{"formula": "ditantalum silicide", "sg": "I4/mcm", "case": "at 12 GPa", "xc": "PBEsol", "ρλ along the c-axis [10⁻¹⁶ Ω m²]": 14.80}
{"formula": "delafossite AgInO2", "sg": "R-3m", "case": "at 8 GPa", "experiment": "AgInO2 (3-layer polytype, R-3m) at ambient pressure: band gap 2.05 eV (powder, diffuse reflectance)", "xc": "HSE06@PBE", "theoretical E_g [eV]": 1.68}
{"formula": "TiWMoAl5", "sg": "P4/mmm", "xc": "PET-OMat-S (machine-learned potential)", "formation energy [eV per atom]": -0.17}
{"formula": "B2PSb", "sg": "R3m", "case": "+3% biaxial strain in the (0001) plane", "xc": "PBEsol", "remark": "without LO-TO splitting", "maximum zone-center phonon frequency (no LO-TO splitting) [cm-1]": 743}
{"formula": "rock-salt barium telluride", "sg": "Fm-3m", "case": "-1.5% uniaxial strain along [110]", "experiment": "unstrained BaTe (Fm-3m): volume 42.62 Å³/atom (diffraction)", "xc": "PBE+D3(BJ)", "V/N [Å3/atom]": 42.1}
{"formula": "W4Nb", "sg": "R-3m", "xc": "PET-OMAD-S (machine-learned potential)", "formation energy [eV per atom]": -0.03}
{"formula": "ScGaN2", "sg": "R-3m", "case": "at 4 GPa", "xc": "TASK", "hole eff. mass (directional harmonic avg.) [m_0]": 0.729}
{"formula": "HfAl3", "sg": "I4/mmm", "case": "on the lattice of TiAl3", "xc": "LDA", "theoretical E_g [eV]": 0.00}
{"formula": "alpha-Sn", "sg": "Fd-3m", "experiment": "a = 6.49 Å (α (grey, cubic)), density 5.75 g/cm³ (grey, diamond, 298 K)", "xc": "PBEsol", "unit-cell edge length a [Å]": 6.536, "density ρ [g/cm3]": 5.649, "avg. NN distance r_NN [Å]": 2.830, "average distance between Sn and its 4 nearest neighbours [Å]": 2.830}
{"formula": "B1 scandium monosulfide", "case": "+0.8% uniaxial strain along [001]", "xc": "LDA", "DOS within ~0.2 eV of E_F [states/eV per atom]": 0.516, "avg. Fermi velocity v_F [10⁵ m/s]": 7.333}
{"formula": "ScInGaN3", "sg": "P3m1", "xc": "PBEsol", "static dielectric constant κ": 47.0}
{"formula": "Al2AsSb", "sg": "P-4m2", "xc": "PBEsol", "formation energy [eV per atom]": -0.24}
{"formula": "NbVC", "sg": "P3m1", "xc": "PBEsol", "theoretical E_g [eV]": 0.00}
{"formula": "NiAs-type SnCu", "xc": "PBEsol", "formation energy [eV per atom]": -0.07}
{"formula": "zirconium", "sg": "Fm-3m", "experiment": "Zr (P63/mmc): resistivity 41 μΩ cm (293 K, soft)", "xc": "PBEsol", "ρ(300 K) [μΩ-cm]": 30.8}
{"formula": "B2 PdCu", "sg": "Pm-3m", "case": "-2% uniaxial strain along [110]", "experiment": "unstrained PdCu (Pm-3m): volume 13.34 Å³/atom (diffraction)", "xc": "MACE-MPA-0 (machine-learned potential)", "V/N [Å3/atom]": 13.8}
{"formula": "D022 niobium trialuminide", "xc": "r2SCAN", "V/N [Å3/atom]": 15.8}
{"formula": "LiPt", "sg": "P-6m2", "xc": "PBEsol", "DOS within ~0.2 eV of E_F [states/eV per atom]": 0.297, "avg. Fermi velocity v_F [10⁵ m/s]": 8.647, "Hill-averaged shear modulus G_H [GPa]": 57.53, "Young's modulus (Voigt–Reuss–Hill average) [GPa]": 150.3, "c11 [GPa]": 308.1, "c12 [GPa]": 132.2}
{"formula": "beta-SrCN2", "sg": "R-3m", "case": "-0.8% biaxial strain in the (0001) plane", "xc": "PBEsol", "remark": "doubtful", "isotropic average of the lattice thermal conductivity tensor at room temperature [W/m-K]": 10.61, "in-plane (⊥ c) lattice thermal conductivity at room temperature [W/m-K]": 10.05, "lattice thermal conductivity κ_L along c at room temperature [W/m-K]": 11.71, "average lattice thermal conductivity of the isotopically pure crystal at room temperature [W/m-K]": 10.65}
{"formula": "InAlSb2", "sg": "P3m1", "xc": "r2SCAN", "theoretical direct gap E_g,dir [eV]": 0.841}
{"formula": "B1 niobium monocarbide", "experiment": "zone-centre TO phonon 17 THz (zone-centre optical mode, TO and LO not distinguished)", "xc": "PBEsol", "remark": "without LO-TO splitting", "maximum zone-center phonon frequency (no LO-TO splitting) [cm-1]": 543}
{"formula": "SrGaSiH", "sg": "P3m1", "xc": "PET-OMAD-S (machine-learned potential)", "remark": "without LO-TO splitting", "maximum zone-center phonon frequency (no LO-TO splitting) [cm-1]": 1082}
{"formula": "NiAs-type scandium monotelluride", "xc": "PBEsol", "ρ_0λ averaged over transport directions [10⁻¹⁶ Ω m²]": 17.31, "product of resistivity and electron mean free path in the ab plane [10⁻¹⁶ Ω m²]": 21.42, "ρλ along the c-axis [10⁻¹⁶ Ω m²]": 12.51, "ν_H": 0.269, "longitudinal wave speed c_L in a polycrystal [km s⁻¹]": 4.583, "v_t (polycrystal) [km s⁻¹]": 2.575}
{"formula": "AlIn3Sb4", "sg": "P-43m", "xc": "PBEsol", "density ρ [g/cm3]": 5.371, "avg. NN distance r_NN [Å]": 2.738, "unit-cell edge length a [Å]": 6.426, "average distance between Al and its 4 nearest neighbours [Å]": 2.692, "average distance between In and its 4 nearest neighbours [Å]": 2.814}
{"formula": "LiPd", "sg": "P-6m2", "xc": "r2SCAN", "DOS within ~0.2 eV of E_F [states/eV per atom]": 0.284, "avg. Fermi velocity v_F [10⁵ m/s]": 8.081, "intraband plasma frequency ω_p (isotropic average) [eV]": 6.266, "intraband plasma energy for polarisation parallel to the basal plane [eV]": 7.269, "Drude plasma frequency for light polarized along c [eV]": 3.480, "ρ_0λ averaged over transport directions [10⁻¹⁶ Ω m²]": 12.28}
{"formula": "rhombohedral germanium telluride", "case": "-1% uniaxial strain along [1-100]", "xc": "r2SCAN", "mean transverse normal strain [%]": 0.384}
{"formula": "2H-SiC", "sg": "P63mc", "case": "-1.5% biaxial strain in the (10-10) plane", "experiment": "unstrained SiC (P63mc): band gap 3.33 eV (optical)", "xc": "r2SCAN", "theoretical E_g [eV]": 2.63}
{"formula": "cubic strontium chloride", "case": "at 1 GPa", "experiment": "SrCl2 (Fm-3m) at ambient pressure: band gap 7.5 eV", "xc": "PBE0@PBE", "theoretical E_g [eV]": 7.56}
{"formula": "Ca3PbTe4", "sg": "Pm-3m", "xc": "PBEsol", "formation energy [eV per atom]": -1.32}
{"formula": "TiNbCAs", "sg": "P4/mmm", "xc": "PBEsol", "lowest ω_opt(Γ) (< 0 if imaginary) [cm-1]": -151.0}
{"formula": "HfRu", "sg": "Pm-3m", "case": "on the lattice of TiRu", "xc": "r2SCAN", "theoretical E_g [eV]": 0.00}
{"formula": "TaTiAl6", "sg": "Cmmm", "xc": "PBE", "V/N [Å3/atom]": 15.9}